cubic YScN2 [Fd-3m] / PET-OMat-S (machine-learned potential) / atomic volume 13.1 Å^3/atom
orthorhombic AgCuAs2S2 [Pmn2_1], -0.5% biaxial strain in the (001) plane / GGA-PBE / atomic volume 21.8 Å^3/atom
ZnGeN2 [P3m1], +1.6% biaxial strain in the (10-10) plane / GGA-PBE / atomic volume 12.2 Å^3/atom [observed: unstrained ZnGeN2 (Pna21): volume 11.40 Å³/atom (diffraction)]
hexagonal RuGe [P6_3/mmc] / GGA-PBE / atomic volume 18.9 Å^3/atom